Computed values

Compound	Space group	Case	Theory	Remark	Result	lab value
tetragonal Co5Pt2Fe2Mn	P4/mmm, No. 123	-	BEEF-vdW	doubtful: it includes the strain energy of another functional's geometry	formation energy per atom 0.0 eV atom⁻¹	-
Ti4Ni4GeSi3	Pm	+0.5% uniaxial strain along [100]	GGA-PBEsol	-	longest center-to-vertex distance in the Ti coordination polyhedron 3.253 Å; mean lateral strain ε_lat -0.135 %	-
C16H10HgN4S4	C2	-1.6% biaxial strain in the (001) plane	HSE06+D3	-	mean atomic volume 13 Å³ per atom	unstrained C16H10HgN4S4 (C2): volume = 12.51 Å³/atom (105 K, diffraction)
hexagonal PtBaO3	P6322, No. 182	-	GGA-PBEsol	-	formation energy per atom -1.6 eV atom⁻¹	-
monoclinic RbIBr	Cm, No. 8	lattice parameters set to CsIBr values	HSE	doubtful	hole eff. mass (directional harmonic avg.) 0.361 mₑ	-
tetragonal BiZnPd5	P4/mmm, No. 123	-	GGA-PBEsol	-	bulk modulus B 150 GPa	-
SrCr4Se8	R-3m	spins ferromagnetic	HSE	-	computed bandgap 0.0 eV	-
orthorhombic Al2PtPdLa4	Pmm2, No. 25	-	PET-OMat-S (machine-learned potential)	-	bulk modulus B 55 GPa	-